Simulation summary

When Pd7InGa2 (space group I4/mmm) is calculated with r²SCAN, the atomic volume is 16.2 Å³ per atom.
We ran r2SCAN+rVV10 on triclinic BiIn₃Mg (space group P-1, No. 2) and found that its atomic volume is 26.2 Å³ per atom.
We ran r²SCAN on SrAgAl2 (space group R3m) and found that its atomic volume is 24.9 Å³ per atom.
We ran r²SCAN on cubic CuSbZn (space group F-43m, No. 216) and found that its atomic volume is 18.5 Å³ per atom.
We ran r2SCAN+U on rhombohedral NiO₆RbS₂ (space group R-3, No. 148) and found that its atomic volume is 15.0 Å³ per atom.
When Cs4CrS4 (space group P42/nmc) is calculated with r2SCAN+rVV10, the atomic volume is 35.5 Å³ per atom.
When defect stannite zinc selenogallate is calculated with r²SCAN, the atomic volume is 24.1 Å³ per atom.
When SrAu5 (space group R32) is calculated with r²SCAN, the atomic volume is 22.1 Å³ per atom. In the lab, SrAu5 (P6/mmm) shows a volume of 21.10 Å³/atom (diffraction).
When triclinic C₁₄H₁₀ClN₃O₃S (space group P-1, No. 2) is calculated with r2SCAN+rVV10, the atomic volume is 10.8 Å³ per atom.
We ran r2SCAN+rVV10 on monoclinic Mn₂Na₃Te₆U (space group C2/m, No. 12) and found that its atomic volume is 28.7 Å³ per atom.
We ran r2SCAN+rVV10 on Cs4Ge(P2S6)2 (space group C2/c) and found that its atomic volume is 29.2 Å³ per atom. In experiments on Cs4Ge(P2S6)2 (C2/c), the volume is 29.64 Å³/atom (293 K, diffraction).
We ran r2SCAN+rVV10 on monoclinic PdSbSe₃ (space group P2₁/m, No. 11) and found that its atomic volume is 23.1 Å³ per atom.
When cubic CoO₆Ra₂Re (space group Fm-3m, No. 225) is calculated with r2SCAN+U, the atomic volume is 13.9 Å³ per atom.
We ran r2SCAN+rVV10 on triclinic C₁₄H₁₂Cl₂O₂ (space group P-1, No. 2) and found that its atomic volume is 10.0 Å³ per atom.
We ran r²SCAN on orthorhombic Hf₃Mn (space group Immm, No. 71) and found that its atomic volume is 19.0 Å³ per atom.
When Ba2Ga2Sn (space group C2/m) is calculated with r²SCAN, the atomic volume is 33.6 Å³ per atom.
We ran r²SCAN on orthorhombic AsBCa₂Pd₆ (space group Pmmn, No. 59) and found that its atomic volume is 17.6 Å³ per atom.
When tetragonal AuLa₃Ru₂ (space group P4/mmm, No. 123) is calculated with r²SCAN, the atomic volume is 23.8 Å³ per atom.
We ran r2SCAN+rVV10 on triclinic C₂₄H₃₀Dy₂O₁₈P₆ (space group P-1, No. 2) and found that its atomic volume is 10.2 Å³ per atom.
When SbICl4 (space group P1) is calculated with r2SCAN+rVV10, the atomic volume is 34.1 Å³ per atom.
When monoclinic Na₂Se₂TeZr (space group C2/m, No. 12) is calculated with r2SCAN+rVV10, the atomic volume is 25.8 Å³ per atom.
We ran r²SCAN on orthorhombic CoPd₂ (space group Immm, No. 71) and found that its atomic volume is 13.9 Å³ per atom.
We ran r2SCAN+rVV10 on trigonal Br₆NaScSn (space group P-31c, No. 163) and found that its atomic volume is 30.4 Å³ per atom.
We ran r²SCAN on tetragonal InYZr₂ (space group P4/mmm, No. 123) and found that its atomic volume is 24.2 Å³ per atom.